Simulation summary

Within revPBE0+SOC, NaSc2BiO6 [R3] (at 16 GPa) is found to have a theoretical band gap of 4.67 eV.
CdO [R3m] was studied in PBEsol, where its volume equals 16.1 Å³/atom. In experiments on CdO (Fm-3m), the volume is 12.94 Å³/atom (diffraction).
CoPdAgIn [Pmmm] was studied in HSE06, where its lowest optical phonon at the zone centre (negative if imaginary) equals 97.91 cm⁻¹.
Within DD-r2SCANH, NaRhS2 [P-3m1] is found to have a theoretical band gap of 1.82 eV.
Within MACE-MPA-0 (machine-learned potential), YTaN2 [P6_3/mmc] is found to have a lowest optical phonon at the zone centre (negative if imaginary) of 92.86 cm⁻¹.
In2NSb [Pmc21] was studied in r2SCAN+SOC (remark: doubtful: it includes the strain energy of another functional's geometry), where its energy of formation equals 0.07 eV/atom.
Within r2SCAN50+SOC, SrCa2PbTe2Se2 [P2/m] (remark: doubtful: it includes the strain energy of another functional's geometry) is found to have an energy of mixing from SrCa2PbTe4 and SrCa2PbSe4 in the P2/m structure of 56.83 meV/atom.
SiCl4 [C2/c] (at 3 GPa) was studied in rev-vdW-DF2 (remark: without LO-TO splitting), where its top optical phonon equals 620 cm-1.
Within mBEEF, K2NaBi [F-43m] is found to have an energy of formation of -0.40 eV/atom.
GaAlN2 [P3m1] was studied in PBEsol on HSE06 bands + spin-orbit coupling (remark: doubtful), where its hole mobility at 300 K (mean over directions) equals 43.64 cm²/(V s), its hole mobility at 300 K (in the basal plane) equals 54.49 cm²/(V s) and its hole mobility at 300 K (along c) equals 21.93 cm²/(V s). Experimentally, Al0.5Ga0.5N (alloy, wurtzite, P63mc) has a hole mobility of 2.7 cm²/(V s) (film, 2.2e+17 carriers per cm³, p-type, Mg-doped, on AlN/sapphire template).
Within PBEsol, LaPd2Pt2Ag [Imm2] (in the unit cell of SrPd2Pt2Ag) is found to have a mean distance to the nearest neighbour of 2.811 Å and a mean distance from the La site to its 16 nearest neighbours of 3.167 Å.
Within PBEsol, Ru4Al3Ge [P4/mmm] is found to have a density of 8.755 g/cm³, a mean distance to the nearest neighbour of 2.563 Å, a lattice constant a of 2.982 Å, a lattice constant c of 11.90 Å and a mean distance from the Ru site to its first shell of neighbours of 2.688 Å.
RbRhTe2 [R-3m] was studied in SevenNet-0 (machine-learned potential), where its bulk modulus equals 40 GPa.
Within r2SCAN, Ba2Sc2O5 [P4/mmm] is found to have a volume of 15.7 Å³/atom.
Within r2SCAN, Hg4Te3S [P-43m] is found to have a highest zone-centre vibration of the computed cell of 210.2 cm⁻¹ and an energy of mixing from HgTe and HgS in the F-43m structure of 22.89 meV/atom.
BeMg3Se4 [I-42m] (in the unit cell of BeMg3S4) was studied in HSE06, where its theoretical smallest direct gap equals 3.744 eV.
InSbSSe2 [P3m1] was studied in MVS, where its mean electron mass equals 0.20 m_e.
MgCd2ZnTe4 [Cm] was studied in HSE06, where its mean distance from Cd to its 4 nearest neighbours equals 2.831 Å and its mean distance from Mg to its 4 nearest neighbours equals 2.789 Å.
Within HSE06+D3(BJ), Sb2Se2Te [R3m] (uniaxial [1-100] strain of +1.2%) is found to have a theoretical band gap of 0.40 eV.
VMoN2 [P312] was studied in PET-OMat-S (machine-learned potential), where its volume equals 9.4 Å³/atom.
Hf2Ta2CN3 [P4mm] (in the unit cell of Hf2Zr2CN3) was studied in r2SCAN, where its theoretical band gap equals 0.00 eV.
tetrataenite (NiFe) (uniaxial [100] strain of +1.5%) was studied in PBEsol (remark: doubtful), where its mean Fermi velocity equals 4.469 10⁵ m/s.
ZrTiSi2O8 [C222] was studied in HSE06, where its theoretical band gap equals 3.90 eV.
Within SevenNet-l3i5 (machine-learned potential), Ca2V2O7 [P-1] (+2% biaxial strain in the (001) plane) is found to have an energy relative to the unstrained cell of 4.816 meV/atom and a mean in-plane stress, positive in tension of 2.724 GPa.
CrRh4CuGa2 [P4/mmm] (at 2.5 GPa) was studied in PBEsol, where its volume equals 12.9 Å³/atom.
YRe2Ga2C [P4/mmm] was studied in HISS (remark: without LO-TO splitting), where its top optical phonon equals 586 cm-1.
Within r2SCAN, CaZrGeO5 [C2/c] (-0.8% isotropic strain within the (001) plane) is found to have a longest distance from Ge to its first shell of neighbours of 1.754 Å and a strain normal to the (001) plane of 0.620 %.
Within PET-MAD-S 1.6 (machine-learned potential), MgZn2Se3 [P6_3mc] is found to have a volume of 23.9 Å³/atom.
Within PBEsol, V2WRu [Fm-3m] (at 3 GPa) is found to have a lowest optical phonon at the zone centre (negative if imaginary) of 209.2 cm⁻¹.
pyrite-type PbO2 was studied in LDA, where its volume equals 12.2 Å³/atom. In the lab, PbO2 (P42/mnm) shows a volume of 13.88 Å³/atom (diffraction).
Within PET-OMat-S (machine-learned potential), Cd5HgTe6 [P31m] is found to have a bulk modulus of 32 GPa.
PtPd4Bi [C2/m] was studied in optB86b-vdW, where its density of states within about 0.4 eV of the Fermi level equals 0.776 states/eV per atom.